First-principles data

At the r²SCAN level, NiGaSe2 (P-4m2) (at 6 GPa) shows a near-Fermi-level density of states (DOS, window half-width ≈ 0.2 eV) of 0.615 states/eV per atom and an average electron speed at the Fermi level of 3.148 10⁵ m/s.

At the vdW-DF-cx level, As2O2Se (I4/mmm) shows a heat of formation of -0.59 eV/atom.

According to r²SCAN, TiMnIr (Imma) (remark: doubtful: it includes the strain energy of another functional's geometry) has a heat of formation of -0.54 eV/atom.

At the r²SCAN level, Zr₂CoNi₃Ge₃ (No. 38) shows a near-Fermi-level density of states (DOS, window half-width ≈ 0.2 eV) of 0.621 states/eV per atom.

According to HSE06+D3(BJ), C₃H₉IGe (No. 11) (lattice parameters set to C₃H₉ISn values) has a calculated lowest direct bandgap of 5.163 eV.

At the PET-OMat-S (machine-learned potential) level, Co3Sb (Pm-3m) shows a mean atomic volume of 12.7 Å3/atom.

At the MACE-MPA-0 (machine-learned potential) level, Pd3PtTe6 (R3m) shows a heat of formation of -0.35 eV/atom.

According to r²SCAN, Rb₂SiSb₂ (No. 72) has a mean atomic volume of 39.5 Å3/atom.

According to LDA, Cu₂SnSb (No. 38) (remark: doubtful: it includes the strain energy of another functional's geometry) has a heat of formation of 0.11 eV/atom.

According to r²SCAN-L, Sc₅GaTe₄ (No. 87) (remark: doubtful: it includes the strain energy of another functional's geometry) has a heat of formation of -1.13 eV/atom.

At the vdW-DF2 level, Na₂CuSbS₄ (No. 38) shows a calculated VBM–CBM gap of 0.00 eV.

According to r²SCAN, MgGa2SnN4 (Pmm2) (-3.6% uniaxial strain along [010]) has a mean atomic volume of 12.4 Å3/atom.

At the MACE-MPA-0 (machine-learned potential) level, FeCo₅Cd₂ (No. 139) (remark: without LO-TO splitting) shows a highest optical phonon frequency at Γ of 247 cm-1.

At the r²SCAN level, HfCoGa₂ (No. 63) (-1% biaxial strain parallel to (100)) shows a near-Fermi-level density of states (DOS, window half-width ≈ 0.2 eV) of 0.430 states/eV per atom, an E_strain of 2.226 meV/atom and an avg. in-plane stress (+ = tension) of -2.425 GPa.

At the PBEsol level, NiAuAgIn₂ (No. 156) shows a mean atomic volume of 18.6 Å3/atom.

At the PBEsol level, FeCoSi (No. 62) (under an applied pressure of 7.5 GPa) shows a distance from Si to its farthest first-shell neighbor of 2.521 Å.

According to SevenNet-l3i5 (machine-learned potential), Zn₂Ge₂PAs₃ (No. 5) has a frequency of the lowest Γ-point optical mode (negative values denote imaginary frequencies) of 53.99 cm-1.

At the LDA level, FeIrNi₆ (No. 123) shows an elastic stiffness constant C13 of 215.3 GPa, an elastic stiffness constant C33 of 332.3 GPa, an elastic stiffness constant C44 of 149.9 GPa, a largest local magnetic moment (spin contribution) of 2.750 μ_B, a μ_orb of the most magnetic element of 0.049 μ_B and a ν_VRH of 0.320.

At the HSE06+D3(BJ) level, SnV₂S₆ (No. 12) (ferromagnetic) shows a largest local magnetic moment (spin contribution) of 1.277 μ_B.

At the r²SCAN level, HfMo6P4 (P-6m2) (at 3 GPa) shows a mean atomic volume of 14.6 Å3/atom.

According to optB86b-vdW, Ti₆PdSn (No. 148) has a near-Fermi-level density of states (DOS, window half-width ≈ 0.4 eV) of 1.272 states/eV per atom.

According to MACE-MPA-0 (machine-learned potential), NbCu₃Al (No. 63) has a heat of formation of -0.07 eV/atom.

At the PBEsol level, NbV₂O₆ (No. 136) shows a mean atomic volume of 10.4 Å3/atom.

According to HSE06, MgCdNi₄Ga₂ (No. 65) (lattice parameters set to MgCdPt₄Ga₂ values) has a calculated VBM–CBM gap of 0.00 eV.

At the LDA level, CrRh₃ (No. 221) (uniaxial [111] strain of +2.4%) shows a near-Fermi-level density of states (DOS, window half-width ≈ 0.2 eV) of 1.019 states/eV per atom, an average electron speed at the Fermi level of 4.595 10⁵ m/s, a DOS spin polarization near EF of 36.89 % and a largest local magnetic moment (spin contribution) of 1.880 μ_B.

At the HSE12s level, Ti₂WB₂ (No. 127) shows a near-Fermi-level density of states (DOS, window half-width ≈ 0.2 eV) of 0.339 states/eV per atom.

At the PET-OMAD-S (machine-learned potential) level, HfPd2Se6 (C2/m) (remark: doubtful: it includes the strain energy of another functional's geometry) shows a heat of formation of -0.58 eV/atom.

At the PET-MAD-S 1.6 (machine-learned potential) level, InB4N3P2 (R3m) shows a Hill shear modulus of 50.73 GPa, an aggregate Young's modulus Y (VRH) of 140.2 GPa, an elastic stiffness constant C11 of 233.0 GPa, an elastic stiffness constant C12 of 209.7 GPa, an elastic stiffness constant C13 of 96.38 GPa and an elastic stiffness constant C33 of 549.1 GPa.

According to r²SCAN, B19 VPt (No. 51) (under an applied pressure of 5 GPa) has an a of 4.355 Å, a cell parameter along the b axis of 2.668 Å, a c-axis lattice parameter of 4.748 Å, a mass density of 14.81 g/cc, a mean nearest-neighbour (NN) spacing of 2.651 Å and a shortest V–neighbor distance in the first coordination shell of 2.651 Å. Experimentally, VPt (Pmma) has a = 4.413, b = 2.693, c = 4.767 Å (X-ray powder diffraction, on the paper's own axes).

According to PBEsol, neptunium disilicide (No. 15) (+4.5% biaxial strain parallel to (001)) has a mean atomic volume of 18.6 Å3/atom.

According to MACE-MPA-0 (machine-learned potential), NbTaCo₃Ir (No. 160) has a mean atomic volume of 13.6 Å3/atom.

According to r²SCAN, Ru3Pd3Al5Ga (Cmm2) has a near-Fermi-level density of states (DOS, window half-width ≈ 0.4 eV) of 0.216 states/eV per atom.